Computed values

According to PBEsol, Ga2AlInAs3Sb (Pmm2) (-4.5% biaxial strain in the (010) plane) has a lattice constant a of 3.956 Å, a lattice constant b of 8.672 Å, a lattice constant c of 5.614 Å, a density of 5.413 g/cm³, a mean distance to the nearest neighbour of 2.471 Å and a shortest distance from Al to its first shell of neighbours of 2.418 Å. At the PBEsol level, AlBN2 (P3m1, trigonal) (+2.4% uniaxial strain along [0001]) shows a lattice constant a of 2.839 Å, a lattice constant c of 4.781 Å, a density of 3.273 g/cm³, a mean distance to the nearest neighbour of 1.654 Å, a shortest distance from B to its first shell of neighbours of 1.538 Å and a longest distance from B to its first shell of neighbours of 1.538 Å. According to PBE, ordered Ga0.6Al0.4P0.4As0.6 (R3m, rhombohedral) has a lattice constant a of 3.994 Å, a lattice constant c of 48.92 Å, a density of 4.054 g/cm³ and a mean distance to the nearest neighbour of 2.430 Å. According to PBE, Cr4MoGe3 (chromium molybdenum germanide) (I4/mcm, tetragonal) has a lattice constant a of 9.484 Å and a lattice constant c of 4.954 Å. According to PBE, chalcopyrite zinc germanium diarsenide has a lattice constant a of 5.750 Å, a lattice constant c of 11.37 Å, a density of 5.089 g/cm³, a mean distance to the nearest neighbour of 2.480 Å and a shortest distance from Zn to another atom of 2.479 Å. Measurements on it find a = 5.672, c = 11.153 Å (chalcopyrite, 298 K) and a density of 5.32 g/cm³ (chalcopyrite). At the r2SCAN level, B2 ruthenium monoaluminide shows a lattice constant a of 2.983 Å, a density of 8.012 g/cm³, a mean distance to the nearest neighbour of 2.583 Å, a shortest distance from Al to its first shell of neighbours of 2.583 Å and a longest distance from Al to its first shell of neighbours of 2.583 Å. As measured, it has a = 2.992 Å (quoted from Fleischer et al.) and a density of 7.87 g/cm³ (CsCl type (B2), theoretical density). At the PBEsol level, Fe6PdNi intermetallic (P4/mmm, tetragonal) (-4.5% biaxial strain in the (001) plane) shows a lattice constant a of 3.714 Å, a lattice constant c of 6.772 Å, a density of 8.889 g/cm³, a mean distance to the nearest neighbour of 2.480 Å, a shortest distance from Pd to its first shell of neighbours of 2.582 Å and a longest distance from Pd to its first shell of neighbours of 3.386 Å. At the PBEsol level, AgTaP2 (silver tantalum phosphide) (R-3m, rhombohedral) shows a lattice constant a of 3.138 Å, a lattice constant c of 23.24 Å, a density of 8.817 g/cm³ and a mean distance to the nearest neighbour of 2.585 Å.